HSE06@PBE predicts that the (110) face of orthorhombic tridymite (silica) (space group No. 20) (13.2 Å thick film) has a calculated minimum direct energy gap of 3.466 eV. In the lab, bulk SiO2 (P42/mnm) shows an optical gap of 8.75 eV (single crystal, 290 K, optical absorption threshold). LDA gives Pb3S2Se (space group P-3m1) a calculated minimum direct energy gap of 0.310 eV. GGA-PBE predicts that the (100) face of sodium zinc antimonide (NaZnSb) (space group No. 129) (8.9 Å thick film) has a calculated minimum direct energy gap of 0.218 eV. HSE06@PBE gives a sheet of gamma-GaSe (space group R3m) (1 layer) a calculated minimum direct energy gap of 2.956 eV. In the lab, GaSe (R3m) shows a band gap of 3.5 eV (film, doped, 1 layer, 77 K, Scanning tunnelling spectroscopy). HSE gives ReSTe (space group No. 216) a calculated minimum direct energy gap of 1.147 eV. r²SCAN predicts that wurtzite cadmium sulfide(11-20) (space group No. 186) (8.3 Å thick film) has a calculated minimum direct energy gap of 2.293 eV. In experiments on bulk CdS (P63mc), the band gap is 2.4 eV (295 K). PBE0@PBE gives ordered Hf$_{0.5}$Zr$_{0.5}$O$_2$(010) (space group No. 59) (3.6 Å thick film) a calculated minimum direct energy gap of 6.299 eV. LDA predicts that CuSrBaO$_3$(010) (space group No. 44) (8.1 Å thick film) has a calculated minimum direct energy gap of 0.610 eV. LDA gives SnPbO$_2$ (space group No. 11) a calculated minimum direct energy gap of 1.879 eV. PBE0@PBE gives Al$_2$InP$_3$(11-20) (space group No. 156) (6.0 Å thick film) a calculated minimum direct energy gap of 2.048 eV. PBE+D3(BJ) gives ordered In$_{0.2}$Ga$_{0.8}$As$_{0.6}$Sb$_{0.4}$(010) (space group No. 44) (8.5 Å thick film) a calculated minimum direct energy gap of 0.361 eV. GGA-PBE predicts that Al$_2$ScGa$_3$N$_6$(10-10) (space group No. 157) (14.6 Å thick film) has a calculated minimum direct energy gap of 2.211 eV. r²SCAN predicts that the (11-20) surface of GaAlNP (space group P3m1) (6.9 Å film) has a calculated minimum direct energy gap of 1.999 eV. HSE06@PBE predicts that ordered InSe$_{0.5}$S$_{0.5}$ (space group No. 164) (remark: doubtful: the k-mesh, or the interpolation on it, may be too coarse) has a calculated minimum direct energy gap of 1.223 eV. GGA-PBEsol gives ordered Mg$_{0.4}$Cd$_{0.4}$Hg$_{0.2}$Te$_{0.2}$Se$_{0.8}$(100) (space group No. 5) (4.8 Å thick film) a calculated minimum direct energy gap of 1.336 eV. r²SCAN+rVV10 gives trigonal lithium niobate(11-20) (7.7 Å thick film) a calculated minimum direct energy gap of 3.321 eV. Measurements on bulk LiNbO3 (R3c) find a smallest direct gap of 3.8 eV (single crystal, optical absorption). r²SCAN+D3(BJ) predicts that β-indium monoselenide has a calculated minimum direct energy gap of 0.784 eV. When it is measured, the band gap is 1.34 eV (as the energy of the lowest free exciton, at 17 K, by optical absorption, on a single crystal). B3LYP predicts that BaNaP(10-10) (space group No. 189) (20.4 Å thick film) has a calculated minimum direct energy gap of 1.433 eV. HSE06@PBE predicts that an atomically thin sheet of zirconium disulfide (ZrS$_2$) (space group No. 186) (1-layer) has a calculated minimum direct energy gap of 2.876 eV. LDA predicts that a sheet of SnZnSSe (space group R3m) (3 layers) has a calculated minimum direct energy gap of 1.092 eV. PBE0 gives ordered PbS$_{0.2}$Se$_{0.4}$Te$_{0.4}$(11-20) (space group No. 160) (4.4 Å thick film) a calculated minimum direct energy gap of 2.620 eV. HSE predicts that a sheet of Ge2Sb4SeTe7 (space group Cm) (1 layer) has a calculated minimum direct energy gap of 0.843 eV. HSE06@PBE gives an atomically thin sheet of BiSbI$_6$ (space group No. 146) (3L) a calculated minimum direct energy gap of 2.788 eV. PBE0@PBE gives the (100) face of boron thiophosphate (BPS$_4$) (space group No. 82) (10.6 Å thick film) a calculated minimum direct energy gap of 4.043 eV. Experimentally, bulk BPS4 (alloy, Ibam) has a band gap of 3.3 eV (UV-vis-NIR spectroscopy). GGA-PBEsol gives HfNF(100) (space group No. 31) (5.0 Å thick film) a calculated minimum direct energy gap of 2.164 eV. r²SCAN+rVV10 gives Ca$_3$S$_2$Se(11-20) (space group No. 187) (6.0 Å thick film) a calculated minimum direct energy gap of 2.215 eV. revPBE+D3(BJ) predicts that the (11-20) surface of CdHgSSe (space group R3m) (6.4 Å film) has a calculated minimum direct energy gap of 1.162 eV. r²SCANh predicts that ordered Mg$_{0.75}$Zn$_{0.25}$O (space group No. 123) has a calculated minimum direct energy gap of 5.244 eV. HSE06@PBE predicts that the (001) face of wulfenite (lead molybdate) (15.4 Å thick film) has a calculated minimum direct energy gap of 4.223 eV. HSE06@PBE predicts that the (11-20) surface of InAl3N4 (space group P3m1) (4.8 Å film) has a calculated minimum direct energy gap of 2.265 eV. HSEsol predicts that the (11-20) surface of Hg2SSe (space group P3m1) (4.3 Å film) has a calculated minimum direct energy gap of 2.288 eV. MS2 predicts that the (100) face of sodium tantalate (NaTaO$_3$) (space group No. 63) (3.6 Å thick film) has a calculated minimum direct energy gap of 3.192 eV. In experiments on bulk NaTaO3 (orthorhombic, Pnma), the band gap is 4.1 eV (direct).